Computed values

alpha-ThSi2-type LaGe2 (space group I41/amd), +1.5% uniaxial strain along [001] | PBEsol | lowest optical-branch frequency at the BZ center (negative for an imaginary mode) 56.54 cm⁻¹
TiZr₄S₃Se₇ (space group P3m1, no. 156) | rVV10 | K_0 37 GPa
PtRhB₂ (space group I4̄m2, no. 119), under 1.5 GPa | PBEsol | density of states within about 0.2 eV of the Fermi energy 0.479 states/eV per atom | Fermi velocity averaged over the Fermi surface 4.799 10⁵ m/s
CaCo2Ge2 (space group I4/mmm) | LDA+U | V/N 15.3 Å3/atom
pyrochlore Sc₂Si₂O₇, biaxially strained by -3% in the (111) plane, cell otherwise fixed | r2SCAN | elastic strain energy 35.23 meV per atom | average in-plane stress (tensile positive) -22.26 GPa
AlGaS₂Te (space group Cc, no. 9) | PET-OMAD-S (machine-learned potential) | V/N 25.0 Å3/atom
Ag₂Ga₂STe₃ (space group C2, no. 5), under 4.5 GPa | WC | V/N 25.4 Å3/atom
PtNi₃S₆ (space group R3, no. 146) | PBEsol+SOC | density of states within about 0.2 eV of the Fermi energy 0.567 states/eV per atom
Cs₂HfBrI₅ (space group I4mm, no. 107) | PET-MAD-S 1.6 (machine-learned potential) | enthalpy of formation -1.70 eV/atom
Sr4CdHgAs4 (space group Cm), -1% biaxial strain in the (001) plane | HSE06 | distance from cadmium to the furthest atom in its first coordination sphere 2.850 angstrom | strain along the (001) plane normal 0.998 %
antiperovskite Mg₃NSb, under 2 GPa | PBEsol0 | calculated E_gap 2.15 eV [experiment: Mg3NSb (Pm-3m): smallest direct gap = 1.3 eV (film, 295 K, optical absorption onset)]
Zr₂SnS₅Se (space group P3m1, no. 156), under 2 GPa | HSE12s | calculated direct band gap 1.893 eV
ZnS (space group P42/mnm) | vdW-DF3-opt2 | V/N 20.6 Å3/atom [experiment: ZnS (8-layer polytype, P63mc): volume = 19.71 Å³/atom (diffraction)]
TiAu₂Zn (space group I4/mmm, no. 139), keeping the TiPd₂Zn lattice | rev-vdW-DF2 | density of states within about 0.2 eV of the Fermi energy 0.684 states/eV per atom | Fermi velocity averaged over the Fermi surface 3.295 10⁵ m/s
LiScAlBiO6 (space group R3) | PBEsol | hole effective mass (harmonic mean over directions) 3.542 mₑ | G_Hill 71.69 GPa | VRH-averaged elastic modulus E 182.8 GPa | elastic stiffness coefficient c11 237.2 GPa | elastic stiffness coefficient c12 97.91 GPa | elastic stiffness coefficient c13 75.78 GPa
CsScCdCl₆ (space group P312, no. 149) | LDA | average electron effective mass 1.46 mₑ